La2MgMoO6 (P-1) by r2SCAN meta-GGA => energy of formation -3.1 eV/atom
Ni2 O6 W1 Zn1 (#146) by r2SCAN meta-GGA => energy of formation -1.7 eV/atom
Hf1 N4 Y1 Zr2 (#160) by r2SCAN meta-GGA => energy of formation -2.0 eV/atom
Ba1 Ca11 O16 Sr4 (#139) by r2SCAN0 => energy of formation -3.1 eV/atom
Zr32IrTe31 (Cm) by r2SCAN meta-GGA => energy of formation -1.0 eV/atom
Ta2VC3 (C2/m) by r2SCAN meta-GGA => energy of formation -0.6 eV/atom
Fe13 Ga3 (#38) by r2SCAN meta-GGA => energy of formation -0.1 eV/atom
Ga4 Pd6 Sr1 (#187) by r2SCAN+rVV10 => energy of formation -0.7 eV/atom
CuGeAsTe (R3m) by HSE06+D3 => energy of formation 0.0 eV/atom
2H-WSe2 (#194) by r2SCAN+D4 => energy of formation -0.6 eV/atom; vs measured: formation enthalpy -190.2 kJ/mol (298.15 K, third-law evaluation of vapour pressures at 1173-1423 K, uncertainty 10 kJ/mol, Knudsen effusion)
perovskite MgNi3C by r2SCAN meta-GGA => energy of formation -0.1 eV/atom
Al2 O5 Sn1 (#63) by HSE06 hybrid DFT => energy of formation -2.5 eV/atom
hexagonal La2O2S (P-3m1) by r2SCAN meta-GGA => energy of formation -3.5 eV/atom; vs measured: formation enthalpy -1724 kJ/mol (powder, average of compiled experimental values)
AgCuMg28Al2O32 (Cmmm) by r2SCANh => energy of formation -2.8 eV/atom
Ga1 N1 O3 Zn3 (#156) by r2SCAN meta-GGA => energy of formation -1.4 eV/atom
Ga1 Ir1 Nb6 (#200) by revTPSS => energy of formation -0.3 eV/atom
Ge2 Li1 N3 (#36) by r2SCAN meta-GGA => energy of formation -0.4 eV/atom
BiInTe (Pnma) by r2SCAN+rVV10 => energy of formation -0.3 eV/atom
Ir1 La1 (#63) by r2SCAN meta-GGA => energy of formation -0.7 eV/atom
La2 Zn17 (#166) by r2SCAN meta-GGA => energy of formation -0.3 eV/atom; vs measured: formation enthalpy -473 kJ/mol (give or take 0.036, at 298 K, by solution calorimetry in tin)
Hf3 P1 (#86) by r2SCAN meta-GGA => energy of formation -0.9 eV/atom
double perovskite Ca2MnReO6 by r2SCAN meta-GGA => energy of formation -2.5 eV/atom
F48 Hf8 Sb1 Zn7 (#2) by r2SCAN meta-GGA => energy of formation -3.4 eV/atom
Au1 Mg1 Sb1 (#216) by r2SCAN meta-GGA => energy of formation -0.5 eV/atom